Benchmark for LaRhSb (Pnma)

Debye temperature. Calculations give 246 K with DFT (r2SCAN). In the lab it is 252 K (orthorhombic TiNiSi-type, calorimetric, heat capacity).

Band gap. Calculations give 0.00 eV with DFT (PBE), 0.00 eV with DFT (r2SCAN) and 0.00 eV with r²SCAN+rVV10. Experiment gives 0 eV (a metal, no gap).